Simulation summary

* HgCo2Y2 (P4/mbm): PBE magnetic moment per atom 0.26 μ_B/atom
* ordered Hg0.5Zn0.5Se0.5Te0.5 (R3m), uniaxial strain ∥ [11-20]: +2%, transverse dimensions constant: Stillinger-Weber (force field) lowest optical phonon frequency at Γ (imaginary shown as negative) 56.09 cm-1
* Sn2NiCo3 (Amm2): PBEsol magnetic moment per atom 0.41 μ_B/atom
* ordered Ba0.5Sr0.5TiO3 (P4/mmm), at 1.5 gigapascals: HSEsol calculated lowest direct band-gap energy E_dir 3.218 eV [measured: Ba0.5Sr0.5TiO3 (alloy, Pm-3m): smallest direct gap 3.96 eV (film, optical transmittance)]